Simulation summary

1. YVO4 in I41/amd, +1.5% uniaxial strain along [110]: MACE-MPA-0 (machine-learned potential) V/N 14.0 A^3/atom; vs experiment: unstrained YVO4 (I41/amd): volume 13.28 Å³/atom (diffraction)